DFT results

[DFT-PBEsol] B₂NP in P4̄m2, No. 115 (remark: doubtful: the gap is so narrow that the bands may be inverted): reciprocal of the direction-averaged inverse hole effective mass = 0.246 mₑ
[DFT-PBEsol] Cu₂Na in P6/mmm, No. 191: DOS within ~0.2 eV of EF = 0.274 states/eV per atom, ⟨vF⟩ = 10.04 10⁵ m/s, C11 = 98.67 GPa, C12 = 52.96 GPa, C13 = 32.72 GPa, C33 = 13.89 GPa
[DFT-PBE] hexagonal tantalum diboride: mean atomic volume = 9.2 Å3/atom [experimental value: volume = 8.81 Å³/atom (diffraction)]
[DFT-PBEsol] barium nitride hydride in R3̄m, No. 166, (0001) biaxial strain, ε = +0.5%: mean atomic volume = 23.4 Å3/atom [experimental value: unstrained Ba2NH (R-3m): volume = 23.97 Å³/atom (293 K, diffraction)]
[TPSS] Al₃As₂P in P3m1, No. 156: E_f = -0.54 eV/atom
[DFT-PBEsol] B2 cobalt aluminide in Pm3̄m, No. 221, at 9 GPa: bulk modulus B0 = 232 GPa [experimental value: CoAl (CsCl type, Pm-3m) at ambient pressure: bulk modulus = 162 GPa]
[DFT-PBE] Al₂CuRu in P4/mmm, No. 123: mean atomic volume = 13.5 Å3/atom
[DFT-PBEsol] iridium, +3% biaxial strain in (001), no Poisson relaxation: DOS within ~0.2 eV of EF = 0.999 states/eV per atom, ⟨vF⟩ = 7.319 10⁵ m/s, polarization-averaged intraband plasma energy = 10.15 eV, ħω_p,ab = 10.21 eV, free-carrier plasma energy in the c direction = 10.03 eV, mean ρ0 × λ over crystal directions = 3.802 10⁻¹⁶ Ω m² [experimental value: Ir (Fm-3m): product of resistivity and mean free path = 3.8 10⁻¹⁶ Ω m² (film, 295 K, by Fuchs' model, Fuchs-Sondheimer fit of resistivity against thickness)]
[PET-OMat-S (machine-learned potential)] Al₂CuPt in P4/mmm, No. 123 (remark: without LO-TO splitting): highest-frequency Γ mode without LO–TO splitting = 304 1/cm
[DFT-r2SCAN] MgZn₃ in P6₃/mmc, No. 194 (remark: doubtful: the cell and its end members may not have kept one structure): mixing enthalpy (reference states: Zn and Mg, both in space group P63/mmc) = -57.56 meV atom⁻¹
[WC] hexagonal rhenium diboride in P6₃/mmc, No. 194: DOS within ~0.2 eV of EF = 0.211 states/eV per atom
[DFT-PBEsol] platinum: unit-cell parameter a = 3.916 Å, density = 21.58 g/cm3, mean nearest-neighbour distance = 2.769 Å, average distance between Pt and its 12 nearest neighbours = 2.769 Å [experimental value: a = 3.923 Å (cubic, 300 K), density = 21450 kg/m³ (cubic, 293 K)]
[DFT-PBEsol] F₃IK₄ in Pm3̄m, No. 221: E_f = -2.17 eV/atom
[PET-MAD-S 1.6 (machine-learned potential)] As₂CaMg₂ in P3̄m1, No. 164, (0001) biaxial strain, ε = +0.75%: strain energy = 1.007 meV atom⁻¹, average in-plane stress (tensile positive) = 0.910 GPa
[PW91] AlB2-type scandium diboride: basal-plane resistivity scaling figure of merit (ρ0λ) = 9.471 10⁻¹⁶ Ω m², ρλ along the c-axis = 11.63 10⁻¹⁶ Ω m²
[optB88-vdW] Al₂CaGa₂ in P3̄m1, No. 164: mean atomic volume = 22.5 Å3/atom [experimental value: Al2CaGa2 (I4/mmm): volume = 20.16 Å³/atom (diffraction)]
[DFT-PBEsol] thallium indium disulfide-II: unit-cell parameter a = 3.845 Å, c = 21.97 Å, density = 6.790 g/cm3, mean nearest-neighbour distance = 2.769 Å, shortest In–X distance (X any atom) = 2.645 Å [experimental value: a = 3.83, c = 22.23 Å (α-NaFeO2 type, normal conditions, quenched high-pressure phase)]
[DFT-r2SCAN] Ag₂AuIn in P6̄m2, No. 187: electron-phonon resistivity at 300 K = 8.2 uOhm cm
[DFT-PBE] Ge₃Nb in I4/mmm, No. 139: DOS within ~0.2 eV of EF = 0.754 states/eV per atom, ⟨vF⟩ = 4.857 10⁵ m/s
[Tersoff (force field)] zinc(II) oxide, (0001) biaxial strain, ε = -1%: mean atomic volume = 11.7 Å3/atom [experimental value: unstrained ZnO (P63mc): volume = 11.90 Å³/atom (298 K, diffraction)]
[DFT-PBE] AuGeLa in P6₃mc, No. 186: mean atomic volume = 24.1 Å3/atom [experimental value: volume = 23.45 Å³/atom (diffraction)]
[PBE+D3] niningerite (magnesium sulphide): E_f = -1.54 eV/atom [experimental value: formation enthalpy = -348 kJ/mol (niningerite, 298.15 K)]
[DFT-HSE06] calcium nitride chloride in R3̄m, No. 166, lattice parameters set to Sr₂NCl values: calculated lowest direct bandgap = 3.170 eV
[DFT-r2SCAN] N₃NbTa₂ in P6̄2m, No. 189: DOS within ~0.2 eV of EF = 0.108 states/eV per atom, polarization-averaged intraband plasma energy = 3.175 eV, ħω_p,ab = 3.203 eV, free-carrier plasma energy in the c direction = 3.117 eV, mean ρ0 × λ over crystal directions = 35.33 10⁻¹⁶ Ω m², basal-plane resistivity scaling figure of merit (ρ0λ) = 34.45 10⁻¹⁶ Ω m²